First-principles data

When FeNiCdPb (P4mm) is calculated with GGA-PBEsol, the volumetric mass density is 11.04 g/cm3, the nearest-neighbor distance averaged over all atoms is 2.729 Å, the lattice parameter along the a axis is 3.173 Å, the lattice parameter c is 6.485 Å and the average Cd-site bond length (8 nearest neighbors) is 2.726 Å.
When NbW (I41/amd) is calculated with GGA-PBE, the volumetric mass density is 13.57 g/cm3, the nearest-neighbor distance averaged over all atoms is 2.802 Å, the lattice parameter along the a axis is 6.468 Å and the lattice parameter c is 6.474 Å.
We ran GGA-PBEsol on SnGeO4 (C2/m) and found that its volumetric mass density is 3.458 g/cm3, its nearest-neighbor distance averaged over all atoms is 1.788 Å, its lattice parameter along the a axis is 12.40 Å, its b lattice parameter is 6.000 Å, its lattice parameter c is 8.219 Å and its conventional unit cell angle β is 126.7 deg.
When CsRbSnCl₆ (F-43m) is calculated with GGA-PBE, the volumetric mass density is 3.085 g/cm3, the nearest-neighbor distance averaged over all atoms is 2.759 Å, the lattice parameter along the a axis is 10.58 Å and the average first-shell bond length around the Cl site is 2.477 Å.
In experiments on Nb3Si (Pm-3n), a = 5.091 Å (X-ray diffraction). In experiments on Nb3Si (Ni3P type), the density is 7.3 g/cm³. We ran GGA-PBE on A15 Nb3Si (Pm-3n) and found that its volumetric mass density is 7.625 g/cm3, its nearest-neighbor distance averaged over all atoms is 2.632 Å, its lattice parameter along the a axis is 5.112 Å and its average Nb-site bond length (14 nearest neighbors) is 2.971 Å.
When RuCoAl₂ (Fm-3m) is calculated with GGA-PBEsol, the volumetric mass density is 7.192 g/cm3, the nearest-neighbor distance averaged over all atoms is 2.522 Å, the lattice parameter along the a axis is 5.825 Å and the average Ru-site bond length (8 nearest neighbors) is 2.522 Å.
We ran GGA-PBEsol on Mg₃Zr₂O₇ (Cmc2₁) and found that its volumetric mass density is 4.495 g/cm3, its nearest-neighbor distance averaged over all atoms is 2.018 Å, its lattice parameter along the a axis is 18.62 Å, its b lattice parameter is 5.359 Å, its lattice parameter c is 5.439 Å and its average Zr-site bond length (6 nearest neighbors) is 2.099 Å.
We ran GGA-PBE on GdZn₃ (Pmmm) (remark: not the ground state) and found that its volumetric mass density is 7.314 g/cm3, its nearest-neighbor distance averaged over all atoms is 3.039 Å, its lattice parameter along the a axis is 4.282 Å, its b lattice parameter is 4.315 Å, its lattice parameter c is 4.342 Å and its average Gd-site bond length (12 nearest neighbors) is 3.050 Å.
When CuBiO₂ (R-3m) is calculated with GGA-PBE, the volumetric mass density is 9.282 g/cm3, the nearest-neighbor distance averaged over all atoms is 2.379 Å, the lattice parameter along the a axis is 3.572 Å, the lattice parameter c is 14.79 Å and the average Cu-site bond length (6 nearest neighbors) is 2.355 Å.
When Li₂Ca₄AgCd (R-3m) is calculated with GGA-PBEsol, the volumetric mass density is 3.046 g/cm3, the nearest-neighbor distance averaged over all atoms is 3.228 Å, the lattice parameter along the a axis is 5.343 Å, the lattice parameter c is 26.09 Å and the average Ag-site bond length (8 nearest neighbors) is 3.237 Å.
When RuCu (P4/mmm) is calculated with GGA-PBEsol, the volumetric mass density is 10.86 g/cm3, the nearest-neighbor distance averaged over all atoms is 2.531 Å, the lattice parameter along the a axis is 2.531 Å, the lattice parameter c is 3.929 Å and the average Cu-site bond length (12 nearest neighbors) is 2.615 Å.
When Ta₃Mn₃Sn₂ (P-6m2) is calculated with GGA-PBE, the volumetric mass density is 11.66 g/cm3, the nearest-neighbor distance averaged over all atoms is 2.726 Å, the lattice parameter along the a axis is 5.794 Å, the lattice parameter c is 4.631 Å and the average Ta-site bond length (12 nearest neighbors) is 2.861 Å.
When HfSnO₄ (P2₁2₁2) is calculated with GGA-PBEsol (remark: doubtful: the cells may differ in a second way, such as a distortion that only some of them made, so their differences needn't come from the stated change), the volumetric mass density is 8.314 g/cm3, the nearest-neighbor distance averaged over all atoms is 2.034 Å, the lattice parameter along the a axis is 4.875 Å, the b lattice parameter is 5.189 Å, the lattice parameter c is 5.704 Å and the average Sn-site bond length (7 nearest neighbors) is 2.248 Å.
We ran GGA-PBE on GaAlNSb (P3m1) and found that its volumetric mass density is 5.333 g/cm3, its nearest-neighbor distance averaged over all atoms is 2.277 Å, its lattice parameter along the a axis is 3.157 Å, its lattice parameter c is 16.77 Å and its average Sb-site bond length (4 nearest neighbors) is 3.071 Å.
We ran GGA-PBE on Li₃Cu₅ (P3m1) and found that its volumetric mass density is 5.436 g/cm3, its nearest-neighbor distance averaged over all atoms is 2.592 Å, its lattice parameter along the a axis is 2.622 Å, its lattice parameter c is 17.37 Å and its average Cu-site bond length (12 nearest neighbors) is 2.606 Å.
We ran PBE+D3(BJ) on bismuth(I) iodide (P6₃/mmc) and found that its volumetric mass density is 6.103 g/cm3, its nearest-neighbor distance averaged over all atoms is 3.225 Å, its lattice parameter along the a axis is 5.720 Å, its lattice parameter c is 6.450 Å and its minimum distance from Bi to any other atom is 3.225 Å.